Hg3SSeTe [Imm2, no. 44] by PET-OMat-S (machine-learned potential) → average volume per atom 25 Å3/atom
A7 Sb, under an applied pressure of 3 GPa by PET-OMAD-S (machine-learned potential) → average volume per atom 28 Å3/atom [observed: Sb (R-3m) at ambient pressure: volume = 29.99 Å³/atom (78 K, diffraction)]
SrPbSiGeO6 [Pmmm] by GGA-PBEsol → average volume per atom 11 Å3/atom
AlGaN2 [P3m1, no. 156], biaxially strained by +1% in the (0001) plane by GGA-PBEsol → average volume per atom 11 Å3/atom
O2Sn [P6222, no. 180] by PET-MAD-S 1.6 (machine-learned potential) → average volume per atom 23 Å3/atom [observed: O2Sn (P42/mnm): volume = 11.92 Å³/atom (diffraction)]
AsW [P63mc, no. 186] by GGA-PBEsol → average volume per atom 17 Å3/atom
B2 PdCu [Pm-3m] by GGA-PBEsol → average volume per atom 13 Å3/atom [observed: volume = 13.34 Å³/atom (diffraction)]
Ge2NiPd2Ru [P-4m2, no. 115], biaxially strained by +0.5% in the (001) plane by PET-MAD-S 1.6 (machine-learned potential) → average volume per atom 15 Å3/atom